compound & symmetry & system & lab value & method & remark & result \\
\hline
tetragonal GeLaYO4 & I4mm & - & - & PBE & doubtful & hole mass (harmonic mean over directions) 1.838 m_e \\
V2Si3Ge & Amm2 & - & - & AM05 & - & density of states within about 0.2 eV of the Fermi level 0.412 states/eV per atom \\
B$_{3}$Ru$_{7}$ & P6$_{3}$mc, No. 186 & under biaxial strain of +1% in the (10$\bar{1}$0) plane & unstrained B3Ru7 (P63mc): volume = 11.37 Å³/atom (diffraction) & PBEsol & - & volume 11 Å³ per atom \\
SnTe (tin telluride) & P6$_{3}$/mmc, No. 194 & relaxed from the NiAs structure type & SnTe (Fm-3m): longitudinal speed of sound = 3250 m/s (ultrasonic pulse echo), transverse speed of sound = 1750 m/s (ultrasonic pulse echo); SnTe (NaCl structure, Fm-3m): Debye temperature = 170.5 K (from elastic constants, from room-temperature elastic constants) & LDA & - & longitudinal speed of sound in a polycrystal 3.347 km/s; transverse speed of sound in a polycrystal 1.796 km/s; elastic Debye temperature 190.0 K \\
Sr2Cl2BrI & R3m & +1.2% biaxial strain in the (0001) plane & - & PBEsol & - & computed band gap 4.2 eV \\
Sn3Bi2 & P-3m1 & - & - & r2SCAN & doubtful & density of states within about 0.2 eV of the Fermi level 0.421 states/eV per atom \\
VO$_{2}$ (vanadium dioxide) & Pnma, No. 62 & - & - & PET-OMat-S (machine-learned potential) & - & energy relative to the I4/m structure -11.37 meV/atom \\
Br$_{2}$O$_{5}$Ru$_{2}$Sr$_{3}$ & I4/mmm, No. 139 & - & - & PBEsol & doubtful & lattice constant c 25.60 Å \\
Ge$_{2}$SiSn & Cm, No. 8 & under uniaxial strain of +1.5% in the [100] direction & - & GFN1-xTB (tight binding) & - & volume 26 Å³ per atom \\
Al$_{2}$C$_{4}$Hf$_{3}$W$_{3}$ & P3m1, No. 156 & - & - & PET-OMat-S (machine-learned potential) & - & lowest optical phonon at the zone centre (negative if imaginary) 46.55 cm⁻¹ \\
CuK$_{5}$Se$_{3}$ & P$\bar{6}$2m, No. 189 & - & - & PBEsol & - & electron effective mass 0.24 electron masses \\
Ge$_{2}$O$_{6}$TiZr & Amm2, No. 38 & - & - & mBJ & - & computed smallest direct gap 2.893 eV \\
MoSiC2 & P63mc & +2% biaxial strain in the (0001) plane, other dimensions held & - & PBE & doubtful: the average over energy may be far from the value at the Fermi level itself, and can even change the other way & density of states within about 0.2 eV of the Fermi level 0.348 states/eV per atom \\
4H(b)-tantalum diselenide & - & - & volume = 21.67 Å³/atom (diffraction) & PBE+D3(BJ) & - & volume 21 Å³ per atom \\
Ir$_{3}$Nb$_{4}$P$_{8}$ & P$\bar{4}$m2, No. 115 & - & - & PET-OMat-S (machine-learned potential) & - & formation energy -0.5 eV per atom \\
CN$_{2}$Zr$_{3}$ & C2/m, No. 12 & - & - & AM05 & - & density of states within about 0.4 eV of the Fermi level 0.279 states/eV per atom \\
AsGaInN & R3m, No. 160 & under biaxial strain of -1% in the (0001) plane & - & LDA & - & computed band gap 0.0 eV \\
AgIr$_{4}$Zr & F$\bar{4}$3m, No. 216 & - & - & SevenNet-l3i5 (machine-learned potential) & without LO-TO splitting & highest zone-center phonon 203 cm⁻¹ \\
Ag$_{2}$CuSn & Pm, No. 6 & under uniaxial strain of -0.8% in the [010] direction & - & PBEsol & - & density of states within about 0.4 eV of the Fermi level 0.260 states/eV per atom \\
O$_{6}$Si$_{2}$Sn & C2, No. 5 & (001)-plane biaxial strain: -2.25%, cell clamped out of plane & - & PBEsol & - & electron effective mass 0.54 electron masses \\
Se & P3121 & +2% uniaxial strain along [11-20] & unstrained Se (trigonal, P3121): hole mass = 1.4 m_e (density-of-states) & r²SCAN+D3(BJ) & doubtful & hole mass (harmonic mean over directions) 0.392 m_e \\
HgSe$_{2}$Te$_{2}$Zn$_{3}$ & P3m1, No. 156 & (0001)-plane biaxial strain: +3%, cell clamped out of plane & - & PBE & - & mean distance to the nearest neighbour 2.639 Å; shortest distance from Te to its first shell of neighbours 2.702 Å; longest distance from Te to its first shell of neighbours 2.837 Å \\
O$_{9}$Pb$_{3}$Ti$_{2}$Zr & Pm, No. 6 & - & - & r2SCAN & - & volume 14 Å³ per atom \\
AuMgPbY & F$\bar{4}$3m, No. 216 & under biaxial strain of -1% in the (001) plane & - & AM05 & doubtful & energy relative to the unstrained cell 0.678 meV/atom \\
Co4GeTi & P-6m2 & at 10 GPa & - & PBE & - & lattice constant a 3.988 Å; lattice constant c 4.899 Å; density 8.768 g/cm³; mean distance to the nearest neighbour 2.351 Å; shortest distance from Ge to its first shell of neighbours 2.302 Å; longest distance from Ge to its first shell of neighbours 2.607 Å \\
cubic calcium titanate & - & - & - & PBEsol & without LO-TO splitting & highest zone-center phonon 590 cm⁻¹ \\
As$_{2}$FeO$_{8}$Zn$_{2}$ & P2$_{1}$/c, No. 14 & - & - & PBE+U & - & magnetic moment 0.0 μB per atom \\
As$_{2}$In$_{3}$Sb & Imm2, No. 44 & under uniaxial strain of -1% in the [100] direction & - & PBE & - & energy relative to the unstrained cell 0.631 meV/atom; uniaxial stress, positive in tension -0.632 GPa \\
In3Ga3P4Sb2 & P3m1 & on the lattice of In3Ga3As4Sb2 & - & PBEsol & - & mean distance to the nearest neighbour 2.564 Å; mean distance from the P site to its 4 nearest neighbours 2.571 Å \\
CrNbSi & P$\bar{6}$2m, No. 189 & under uniaxial strain of +0.8% in the [11$\bar{2}$0] direction & - & PBE & - & density of states within about 0.2 eV of the Fermi level 0.550 states/eV per atom; energy relative to the unstrained cell 0.659 meV/atom; uniaxial stress, positive in tension 2.096 GPa \\
CsMnBi & P4/nmm & - & - & r2SCAN & - & volume 37 Å³ per atom \\
Ba$_{2}$Br$_{6}$Mg & P$\bar{3}$m1, No. 164 & - & - & GLLB-SC & - & hole mass (harmonic mean over directions) 3.684 m_e \\